Al₂Ir₂Si (space group P-3m1)
functional: HSE
calculated VBM–CBM gap: 0.00 eV

TlLiRbSe₂ (space group C2/m)
functional: HSE
calculated VBM–CBM gap: 0.00 eV

NbRuPd2 (space group P4/mmm)
functional: r²SCAN
calculated VBM–CBM gap: 0.00 eV

Zn₃PtMg₄ (space group P4/mmm)
functional: r²SCAN
calculated VBM–CBM gap: 0.00 eV

alpha-VSr₂O₄ (space group I4/mmm)
functional: GW (G0W0@r2SCAN)
calculated VBM–CBM gap: 1.36 eV
lab value: VSr2O4 (I4/mmm): band gap = 0.2 eV (film, optical conductivity)

PuCuKSe₃ (space group Cmcm)
functional: r2SCAN+rVV10
calculated VBM–CBM gap: 0.22 eV

(C₈H₁₄N₂)Br₂ (space group P-1)
functional: HSE
calculated VBM–CBM gap: 4.71 eV

TiTl₂Cl₄F₂ (space group C2/m)
functional: HSE
calculated VBM–CBM gap: 2.97 eV